## ZnCuO2 (P4/mmm, #123)
SevenNet-l3i5 (machine-learned potential) results
Hill-averaged shear modulus G_H: 53.25 GPa
E_VRH: 144.5 GPa
E_mix (ref. ZnO and CuO, both Fm-3m): 1.002 meV atom⁻¹
ν_H: 0.357
polycrystalline longitudinal sound velocity: 5.930 km s⁻¹
transverse acoustic velocity v_T in polycrystalline form: 2.798 km s⁻¹

## Mn6Co6WGe5 (P-62m, #189), pair arrangement: intermediate
DFT (r2SCAN) results
remark: doubtful: the cell, or its vacuum, may be too small for this result
net spin magnetic moment per cell: 39.87 μB

## BaSrGeS4 (P21/m, #11)
SCAN+rVV10 results
remark: doubtful: it includes the strain energy of another functional's geometry
heat of formation: -1.74 eV per atom

## MnCl2Br2 (P-1, #2)
r²SCAN+rVV10 results
cell length a: 5.916 Å
b-axis lattice constant: 6.901 Å
lattice parameter c: 6.905 Å

## Ti2MoGe2 (P4/mbm)
r²SCAN+SOC results
calculated band gap E_g: 0.00 eV

## TaVMo (Imma, #74)
PET-OMAD-S (machine-learned potential) results
average volume per atom: 15.6 Å3/atom

## β-TeO3(10-10), 4.3 Å thick film
HISS results
remark: doubtful: the cells may differ in a second way, such as a distortion that only some of them made, so their differences needn't come from the stated change
calculated band gap E_g: 4.19 eV
measured: bulk TeO3 (R-3c): optical gap = 3.1 eV (at an unstated temperature, by diffuse reflectance)

## In3GaN4 (P-4m2, #115), lead at the gallium position, substituted fraction x = 1/8
DFT (r2SCAN) results
cell length a: 3.456 Å
lattice parameter c: 9.848 Å
doped-site bond distance d_avg, averaged over the 4 nearest neighbours: 2.278 Å
per-atom volume change ΔV/V_0: 1.716 %

## ZnO (R3m), (11-20) surface, 6.4 Å film
DFT (PBEsol) results
E_surf: 1.03 J/m²

## In5As3Sb2(1 0 0) (C2/m, #12), 9.3 Å thick film
SCAN+rVV10 results
E_vac − E_F: 4.65 eV

## MgTl2SnS4 (I-42m, #121), neutral native sulfur interstitial, 32-site supercell, all Δμ = 0 relative to the elemental phases
PET-MAD-S 1.6 (machine-learned potential) results
E_form: 1.13 eV

## CsZnAs (P-6m2, #187), neutral cesium monovacancy, 36-site supercell, all Δμ = 0 relative to the elemental phases
r²SCAN+rVV10 results
remark: doubtful
E_form: 2.01 eV

## SrMg5S6 (C2/m, #12)
PET-OMAD-S (machine-learned potential) results
elastic Debye temperature θ_D: 484.7 K

## SrCuSb (P63/mmc), (11-20) surface, 6.7 Å film
DFT (r2SCAN) results
⟨d_NN⟩: 2.753 Å
slab thickness d between the centres of the outermost atoms: 4.790 Å
shortest interatomic distance: 2.490 Å

## NbFeIrNi (Pmmm, #47), palladium at the nickel position, substituted fraction x = 1/8
DFT (PBEsol) results
ΔE_sub: 0.14 eV

## orthorhombic PtSi (Pnma, #62)
DFT (r2SCAN) results
bulk modulus B_0: 188 GPa

## BaAgAsTe3(1 1 0) (P21/m, #11), 7.8 Å thick film
DFT (PBEsol) results
ionisation energy: 4.15 eV

## SrCu2Sn (P63/mmc, #194)
DFT (PBEsol) results
C33: 76.00 GPa
C44: 15.55 GPa
ν_H: 0.283
polycrystalline longitudinal sound velocity: 3.849 km s⁻¹
transverse acoustic velocity v_T in polycrystalline form: 2.116 km s⁻¹
elastic Debye temperature θ_D: 250.0 K

## AgNCO (P21/m, #11), bromine at the oxygen position, substituted fraction x = 1/8
DFT-LDA results
remark: doubtful: the moment doesn't fit the electron count, so bands are partly filled on this k-mesh
net spin magnetic moment per cell: 0.807 μB
largest single-site spin moment (m_max): 0.191 μB

## In2Al5P3As4 (P1, #1)
HSEsol results
calculated width of the largest electronic gap close to E_F: 1.831 eV
calculated occupied-unoccupied gap: 1.831 eV

## Sc4Pt3Ga (R-3m, #166), neutral scandium monovacancy (8-fold site), cell size N_atoms = 32
rev-vdW-DF2 results
electronic density of states near the Fermi level (within about 0.4 eV): 0.661 states/eV per atom

## NbVSb4(0 1 0) (Cm, #8), 3.6 Å thick film
vdW-DF2 results
magnetic moment: 0.24 μB per atom

## HfTa2SiGe (Pmc21, #26)
PET-MAD-S 1.6 (machine-learned potential) results
heat of formation: -0.58 eV per atom

## YSc2S3 (P-3m1)
hybrid DFT (HSE06) results
calculated band gap E_g: 0.00 eV